crystal  symmetry  case  observed  functional  remark  result
CSi9  I-4  shear strain of +1.5% between the [100] and [001] directions  -  HSE03  -  calculated direct band gap 1.541 eV
LaAlO3 (lanthanum aluminate)  P3m1  -  La2Al2O6 (R-3c): formation enthalpy -3588 kJ/mol (298 K)  GGA-PBEsol  doubtful: it includes the strain energy of another functional's geometry  E_f -2.78 eV per atom
CsCl-type LuIr  -  (001)-plane biaxial strain: +0.5%  unstrained LuIr (Pm-3m): volume 18.46 Å³/atom (diffraction)  r²SCAN  -  atomic volume 18.8 Å³/atom
H2NiSO5  C2/c  +1% uniaxial strain along [001]  -  GGA-PBE  -  largest atomic spin magnetic moment 1.638 μB; E(ε) − E(0) 0.187 meV/atom; uniaxial stress (+ tensile, − compressive) 0.898 GPa
Ti3Ru5RhAl3  P4mm  -  -  GGA-PBE  -  electronic density of states near the Fermi level (within about 0.4 eV) 0.443 states/eV per atom
Ta2W3Ge5Si5  Cm  -3.6% strain applied along the [010] axis  -  GGA-PBEsol  -  electronic density of states near the Fermi level (within about 0.4 eV) 0.263 states/eV per atom; E(ε) − E(0) 26.55 meV/atom; uniaxial stress (+ tensile, − compressive) -16.65 GPa
ordered Mg0.5Zn0.5O  P4/mmm  -3% strain applied along the [100] axis  -  GGA-PBE  -  E(ε) − E(0) 6.909 meV/atom; uniaxial stress (+ tensile, − compressive) -7.647 GPa
Al4Te2SeS  P3m1  (0001)-plane biaxial strain: -0.8%  -  PET-OMat-S+D3(BJ) (machine-learned potential)  -  E(ε) − E(0) 1.030 meV/atom; mean in-plane stress (negative in compression) -0.789 GPa
Hf5SiN8  F-43m  -  -  GGA-PBE  without LO-TO splitting  highest Γ-point phonon frequency 822 cm^-1
InP (indium phosphide)  -  (001)-plane biaxial strain: -1%  unstrained InP (cubic (-43m), F-43m): band gap 1.35 eV  LDA+SOC  -  calculated E_gap 0.19 eV
monoclinic sodium hydroxide  P2_1/m  +0.8% strain applied along the [001] axis  -  HSE06@PBE  -  calculated direct band gap 4.562 eV
VBN2  P-6m2  -  -  r²SCAN  not the ground state  total magnetic moment per atom 0.47 μB/atom
CoCuIn  P3m1  -  -  SevenNet-l3i5 (machine-learned potential)  -  lowest ω_opt(Γ) (< 0 if imaginary) 75.99 cm^-1
FeCoPdNi  Pmmm  -1% uniaxial strain along [100]  -  GGA-PBEsol  -  atomic volume 11.7 Å³/atom
Sn4C3Ge  R3m  -  -  LDA  -  electronic density of states near the Fermi level (within about 0.2 eV) 0.144 states/eV per atom
WRuSi4  C2/m  -  -  PET-MAD-S 1.6 (machine-learned potential)  -  lowest ω_opt(Γ) (< 0 if imaginary) 84.87 cm^-1
Ni6MgAlC2  P4/mmm  -  -  GGA-PBE  -  density ρ 6.486 g/cm3; mean nearest-neighbour (NN) spacing 2.043 Å; lattice parameter a 3.792 Å; c 7.611 Å; Mg-site bond length averaged over the 12 nearest neighbours 2.756 Å
HgZn3Se2Te2  Pmm2  (001)-plane biaxial strain: -0.5%  -  r²SCAN  -  lattice parameter a 4.213 Å; unit cell dimension b 4.232 Å; c 12.14 Å; density ρ 6.209 g/cm3; mean nearest-neighbour (NN) spacing 2.550 Å; shortest Hg–neighbor distance in the first coordination shell 2.680 Å
GaSe (gallium selenide)  -  2D form  -  PW91  -  calculated direct band gap 2.257 eV
LiNa2CuSe2  P-6m2  -  -  PET-OMAD-S (machine-learned potential)  -  lowest ω_opt(Γ) (< 0 if imaginary) 62.72 cm^-1
HfV4C3  P6_3/mmc  +1% strain applied along the [0001] axis  -  PET-MAD-S 1.6 (machine-learned potential)  -  atomic volume 11.3 Å³/atom
SrLaFeTiO6  F-43m  lattice parameters set to BaLaFeTiO6 values  -  r²SCAN  -  mean nearest-neighbour (NN) spacing 2.131 Å; Sr-site bond length averaged over the 12 nearest neighbours 2.802 Å
Ta2NbN3  P-62m  shear strain of +1.5% between the [1-100] and [11-20] directions  -  PET-MAD-S 1.6 (machine-learned potential)  -  E(ε) − E(0) 1.235 meV/atom; shear stress σ_s 2.287 GPa
WNb2  Fmmm  on the lattice of WMo2  -  GGA-PBEsol  -  lowest ω_opt(Γ) (< 0 if imaginary) 134.8 cm^-1
Li3Ni4O4F3  I4/mmm  -  -  PBE+U  -  total magnetic moment per atom 0.00 μB/atom
HfSn3Se8  I-42m  -  -  GGA-PBE  -  electronic density of states near the Fermi level (within about 0.4 eV) 0.329 states/eV per atom
Ca2ScVO6  I4/m  +2% equibiaxial strain in (001), other strain components zero  -  r²SCAN+rVV10  -  CBM effective mass 1.04 m₀
RbBiO3  Pm-3m  -2.4% strain applied along the [110] axis  -  GGA-PBEsol  -  density ρ 7.424 g/cm3; mean nearest-neighbour (NN) spacing 2.286 Å; shortest Bi–neighbor distance in the first coordination shell 2.118 Å; d_max from Bi to its first coordination shell 2.136 Å; average strain perpendicular to the loading direction 0.613 %
TiTaGe2  Pmm2  (100)-plane biaxial strain: -1%  -  GGA-PBEsol  -  d_max from Ge to its first coordination shell 3.028 Å; strain perpendicular to the (100) plane 1.392 %
Bi2Se2Te  -  2D form, biaxial in-plane strain ε = +1.5%  -  GGA-PBE  -  mean nearest-neighbour (NN) spacing 2.982 Å; distance between the outermost atomic planes 7.191 Å; shortest Te–neighbor distance in the first coordination shell 3.278 Å; d_max from Te to its first coordination shell 3.278 Å
BaCaCd2Si2  Pmm2  -  -  GGA-PBEsol  -  density ρ 4.792 g/cm3; mean nearest-neighbour (NN) spacing 2.831 Å; lattice parameter a 4.457 Å
NbP  Fm-3m  -  -  GGA-PBE  -  atomic volume 16.3 Å³/atom